Calculated properties

| Compound | Space group | System | Method | Calculated smallest direct gap [eV] | lab value |
|---|---|---|---|---|---|
| Ga$_3$PAs$_2$ | No. 44 | (1 0 0) surface plane, film 3.9 angstroms in thickness | HSE06@PBE | 2.487 | - |
| BAl$_2$As$_2$Sb | No. 44 | (1 0 0) surface plane, film 7.8 angstroms in thickness | HSE06@PBE | 1.379 | - |
| Mg4ZnO5 | - | (100) film, about 13 Å thick ({211} on the underlying cubic axes) | PBEsol | 0.195 | - |
| lithium thiogallate | No. 156 | (11-20) surface plane, film 15.2 angstroms in thickness | PBE0@PBE | 3.210 | bulk LiGaS2 (orthorhombic Pna21): band gap 4.15 eV (single crystal, optical absorption) |